Calculated properties

| compound | space group | theory | result | experiment |
|---|---|---|---|---|
| ZnSeO3 | Pbca | DFT (PBEsol) | unit-cell parameter a 6.205 Å; unit-cell edge length b 11.932 Å; length of lattice vector c 7.269 Å | a = 6.225, b = 11.976, c = 7.188 Å (diffraction, on the paper's own axes) |
| Li2EuGeS4 | I-42m, No. 121 | PBE+D3 | unit-cell parameter a 6.468 Å; length of lattice vector c 7.518 Å | a = 6.545, c = 7.696 Å |
| lithium trihydrogen selenite | Pc, No. 7 | r²SCAN+rVV10 | unit-cell parameter a 5.388 Å; unit-cell edge length b 7.812 Å; length of lattice vector c 7.058 Å; β 122.49 ° | - |
| hexagonal iron germanide | - | HSEsol | unit-cell parameter a 5.000 Å; length of lattice vector c 4.153 Å | a = 4.998, c = 4.051 Å (single crystal, 293 K, single-crystal X-ray diffraction) |
| MAX-phase V2GeC | - | vdW-DF2 | unit-cell parameter a 3.099 Å; length of lattice vector c 12.307 Å | a = 3.001, c = 12.25 Å (Cr2AlC type) |
| Lu5Ge3 | P63/mcm | OFR2 | unit-cell parameter a 8.192 Å; length of lattice vector c 6.142 Å | a = 8.24, c = 6.17 Å (hexagonal) |
| beta-NaFeO2-type zinc germanium nitride | - | optB86b-vdW | unit-cell parameter a 5.474 Å; unit-cell edge length b 6.450 Å; length of lattice vector c 5.220 Å | a = 5.467, b = 6.446, c = 5.191 Å (powder XRD, on the paper's own axes) |
| ZnSnSb2 | I-42d | B3LYP | unit-cell parameter a 6.431 Å; length of lattice vector c 12.897 Å | a = 6.273, c = 12.546 Å (chalcopyrite, 298 K) |